With r²SCAN, we obtain for Sr2YAuO6 in Fm-3m (remark: doubtful: two programs disagree under PBEsol) a static dielectric constant κ of 43.8.
With r²SCAN, we obtain for TaNb3Ni2 in Amm2 a cell length a of 3.566 Å, a b of 4.200 Å, a unit-cell edge length c of 12.33 Å, a density of 10.38 g cm⁻³, a ⟨dNN⟩ of 2.605 Å and a minimum first-shell distance around Ni of 2.595 Å.
With PET-MAD-S 1.6 (machine-learned potential), we obtain for Cu2ZnSnS3Se in P1, triclinic a V/N of 20.6 Å^3/atom.
Calculations on NbHf5C6 in P-3m1, trigonal with r²SCAN yield a lowest ω_opt(Γ) (< 0 if imaginary) of 73.98 1/cm.
With HISS, we obtain for Au2TiAl in P4/mmm, tetragonal a V/N of 16.6 Å^3/atom.
Calculations on AgGaGeO4 in I-4, tetragonal with PET-OMAD-S (machine-learned potential) yield a Voigt–Reuss–Hill shear modulus of 20.65 GPa, a polycrystalline Young's modulus (Hill) of 56.53 GPa, a single-crystal elastic constant C11 of 103.4 GPa, a single-crystal elastic constant C12 of 57.64 GPa, a single-crystal elastic constant C13 of 63.05 GPa and a single-crystal elastic constant C33 of 78.68 GPa.
Calculations on Cu2Sb-type manganese aluminum germanide ((110)-plane biaxial strain: -2%) with r2SCAN+rVV10 yield a V/N of 14.2 Å^3/atom. Measurements on unstrained MnAlGe (P4/nmm) find a volume of 15.15 Å³/atom (diffraction).
Calculations on Sc3Sb2Se in Immm (-3.6% uniaxial strain along [100]) with r2SCAN+SOC yield a V/N of 23.4 Å^3/atom.
Calculations on theta-tantalum nitride in P-6m2, hexagonal with SOGGA yield a mean density of states in a window of roughly ±0.4 eV centred on EF of 0.061 states/eV per atom.
With SOGGA, we obtain for Pt3Zn2Al in Cmmm a V/N of 14.0 Å^3/atom.
With PBEsol, we obtain for CdHBr in P1 a cell length a of 3.957 Å, a b of 3.958 Å, a density of 3.964 g cm⁻³, a ⟨dNN⟩ of 2.052 Å and an average distance from Cd to its 4 nearest neighbors of 2.728 Å.
Calculations on ZnBe4Se2Te3 in I-4m2, tetragonal with r²SCAN yield a V/N of 21.5 Å^3/atom.